Simulation summary

crystal; space group; system; functional; remark; result; measured
PrRbTe₄; P4/nbm; -; r²SCANh; -; formation enthalpy -1.20 eV/atom; -
MgNiSiO4; Pnma; -; r²SCAN+U; -; calculated band-gap energy 4.04 eV; -
V₈LiO₁₄; Pm; -; r²SCAN; the magnetic order is undecided; "maximum magnetic moment on an individual atom 1.02 Bohr magnetons; magnetic polarization J 0.10 T; absolute value of the spin polarization at EF 74 %"; -
InCr4Se8; F-43m; -; r²SCAN; -; "maximum magnetic moment on an individual atom 2.88 Bohr magnetons; magnetic polarization J 0.43 T; absolute value of the spin polarization at EF 100 %; energy of the lowest non-ferromagnetic order relative to the ferromagnetic state 19 meV per magnetic atom"; -
Hg₄Te₃S; P4̄3m; -; r²SCAN+rVV10; -; magnetic moment per atom 0.00 μB per atom; -
NiCaGe; Pnma; -; r²SCAN; -; cell volume per atom 17.8 Å3/atom; -
rock salt zirconium monoxide; Fm3̄m; without spin polarization; r²SCAN; -; cell volume per atom 12.0 Å3/atom; ZrO (Fm-3m): volume 12.33 Å³/atom (diffraction)
GdNa₃I₆; C2; -; r²SCAN; the magnetic order is undecided; magnetic moment per atom 0.70 μB per atom; -
Y₆TeO₁₂; R3̄; -; G₀W₀@r²SCAN; -; calculated G₀W₀ quasiparticle band gap 5.49 eV; -
SnCu₅La; P6₃/mmc; slab: large; RPBE; +0.99 eV on another face; DFT-RPBE ΔΔE_ads(H − O) 1.22 eV; -
B1 zirconium mononitride; -; -; r²SCAN; -; "equilibrium crystal shape (ECS) elongation 1; flatness of the Wulff construction 1; Wulff area fraction of the main facet family 93 %; average surface energy γ_avg of the Wulff particle 1.624 J/m^2; E_f of a 5 nm nanoparticle -1.759 eV/atom; particle sphericity from the Wulff construction 0.82"; -
indium gallium zinc oxide (ZnInGaO₄); R3m; -; r²SCAN; -; formation enthalpy -1.87 eV/atom; -
Ta₃HfC₄; Pm3̄m; -; r²SCAN; -; K0 316 GPa; -
NbSiO₄; I4₁/amd; Co interstitial defect; r²SCAN; -; "single-atom cobalt binding energy in the host -3.90 eV; lattice volume expansion due to a single cobalt interstitial 11.0 Å3; ΔM_tot of the cell on adding one Co atom 1 Bohr magnetons"; -
Tl₄Ho₅; P6₃/mcm; -; GGA-PBEsol; 4f levels left out; calculated band-gap energy 0.00 eV; -
Zr₄BN; Imma; (101) facet; r²SCAN; on (101), next to Zr; E_ads(dissociated H₂, adjacent fragments, r2SCAN) -2.75 eV; -
Ti₄Y₃CaO₁₂; Pm; -; r²SCAN; the magnetic order is undecided; "maximum magnetic moment on an individual atom 0.57 Bohr magnetons; magnetic polarization J 0.15 T; absolute value of the spin polarization at EF 100 %; energy of the lowest non-ferromagnetic order relative to the ferromagnetic state 3 meV per magnetic atom"; -
Ho₂TeS₂; P3̄m1; (011̄2) facet; r²SCAN; -; specific surface energy 0.55 J/m^2; -
V₁₂O₂₉; C2/m; -; r²SCAN; the magnetic order is undecided; "maximum magnetic moment on an individual atom 0.31 Bohr magnetons; magnetic polarization J 0.05 T; absolute value of the spin polarization at EF 93 %; energy of the lowest non-ferromagnetic order relative to the ferromagnetic state 1 meV per magnetic atom"; -
Dy₅GeSe₄; I4/m; -; r²SCAN+rVV10; -; "equilibrium crystal shape (ECS) elongation 1; flatness of the Wulff construction 1; average surface energy γ_avg of the Wulff particle 0.86 J/m^2; E_f of a 5 nm nanoparticle -1.767 eV/atom; particle sphericity from the Wulff construction 0.83; {001} Wulff area fraction 34.7 %"; -
IrOsSc₂; Fm3̄m; -; r²SCAN; -; "rigidity modulus 86 GPa; modulus of elasticity in tension 222 GPa"; -
galena (PbS); Fm-3m; start: r²SCAN; G₀W₀@r²SCAN; -; "minimum direct G0W0 band gap (r2SCAN starting point) 0.95 eV; offset of the smallest direct gap above the band gap in G0W0 starting from r2SCAN 0.00 eV"; smallest direct gap 0.41 eV (rocksalt, 300 K, direct)
ScLaSi; I4/mmm; -; r²SCAN, for its lowest face; -; "surface formation energy per unit area 0.62 J/m^2; electron work function 2.28 eV"; -
Zn₁₅MgO₁₆; Cm; -; r²SCANh; -; calculated band-gap energy 2.31 eV; -